{"compound": "KGaGeSe4", "space_group": "I-4", "method": "AK13", "CBM effective mass [m0]": 2.75}
{"compound": "MoSi2-type Cr2Al", "system": "-1.6% equibiaxial strain in (110)", "method": "MS2", "mean density of states in a window of roughly ±0.2 eV centred on E_F [states/eV per atom]": 0.711, "mean carrier speed at the Fermi energy [10⁵ m/s]": 3.263, "E(ε) − E(0) [meV/atom]": 8.436, "average of the two in-plane principal stresses (tension taken as positive) [GPa]": -6.932}
{"compound": "Sr4ZrPb3O12", "space_group": "P-1", "system": "-0.8% equibiaxial strain in (010)", "method": "PBEsol", "mean atomic volume [Å3/atom]": 14.2}
{"compound": "Cs2MgH4", "space_group": "I4/mmm", "system": "+2.4% (100) biaxial strain, out-of-plane dimension fixed", "method": "HSE06", "calculated direct band gap [eV]": 4.137}
{"compound": "LaCuNiGe2", "space_group": "I-4m2", "method": "PET-OMat-S (machine-learned potential)", "ΔE_f [eV atom⁻¹]": -0.62}
{"compound": "MgHg3S2Se2", "space_group": "Fmm2", "method": "r2SCAN", "lowest zone-center optical phonon frequency (negative if imaginary) [1/cm]": 21.09, "lattice thermal conductivity at 300 K, averaged over x, y and z [W/m-K]": 0.506, "average lattice thermal conductivity of the isotopically pure crystal at 300 K [W/m-K]": 0.509}
{"compound": "CaRuCuSi2", "space_group": "I-4m2", "method": "SCAN", "mean atomic volume [Å3/atom]": 16.2}
{"compound": "ordered CuInTe1.5S0.5", "space_group": "C2", "method": "PBEsol", "crystal density [g cm⁻³]": 5.902, "mean nearest-neighbour distance [Å]": 2.444, "lattice constant a [Å]": 13.43, "b [Å]": 5.999, "c-axis lattice parameter [Å]": 6.018, "β (conventional cell) [°]": 116.5}
{"compound": "Sr5SSe4", "space_group": "I4/mmm", "system": "at 4 GPa", "method": "r2SCAN", "remark": "without LO-TO splitting", "highest optical phonon frequency at Γ [1/cm]": 253}
{"compound": "B1 CdO", "method": "PBEsol", "mean atomic volume [Å3/atom]": 12.9, "experimental value": "volume 12.94 Å³/atom (diffraction)"}
{"compound": "Ga2BP3", "space_group": "I-4m2", "method": "PBEsol", "transverse acoustic velocity v_T in polycrystalline form [km/s]": 4.147, "Debye temperature Θ_D from the average sound velocity [K]": 532.4}
{"compound": "PtSi4C4Sn", "space_group": "P3m1", "system": "+0.5% equibiaxial strain in (11-20)", "method": "TM", "mean density of states in a window of roughly ±0.2 eV centred on E_F [states/eV per atom]": 0.167, "E(ε) − E(0) [meV/atom]": 0.751, "average of the two in-plane principal stresses (tension taken as positive) [GPa]": 2.024}